Cd5SSe3Te (R3m), +2.4% uniaxial strain along [11-20]; DFT (PBEsol); volume 29 Å³/atom
cubic cobalt distannide (Fm-3m, no. 225), biaxially strained by -1% in the (001) plane; WC; volume 19 Å³/atom; vs measured: unstrained CoSn2 (I4/mcm): volume 18.42 Å³/atom (diffraction)
BaInGa3 (I-4m2), +2% biaxial strain in the (001) plane; rev-vdW-DF2; volume 25 Å³/atom
cubic digold sulfide (Pn-3m, no. 224); r2SCAN meta-GGA; volume 24 Å³/atom; vs measured: volume 21.09 Å³/atom (diffraction)
cubic OsGe (P2$_{1}$3, no. 198); HSE06 hybrid DFT; volume 15 Å³/atom
monoclinic ordered Au$_{2}$Sn$_{0.5}$Si$_{0.5}$S$_{3}$ (Cm, no. 8); SevenNet-0+D3(BJ) (machine-learned potential); volume 22 Å³/atom
LaAsO4 (I41/amd); PET-OMat-S (machine-learned potential); volume 15 Å³/atom
InN (F-43m), +2.4% biaxial strain in the (001) plane; DFT-LDA; volume 15 Å³/atom; vs measured: unstrained InN (P63mc): volume 15.39 Å³/atom (diffraction)
trigonal BaSbAs (P3m1, no. 156); optB88-vdW; volume 33 Å³/atom
Co2AlGe2 (P-3m1), -2% biaxial strain in the (0001) plane; r2SCAN meta-GGA; volume 13 Å³/atom
rhombohedral trimagnesium dinitride (R-3c, no. 167), pressure: 16 GPa; DFT (PBEsol); volume 11 Å³/atom
orthorhombic PbMgCa (Pnma, no. 62); r2SCAN meta-GGA; volume 28 Å³/atom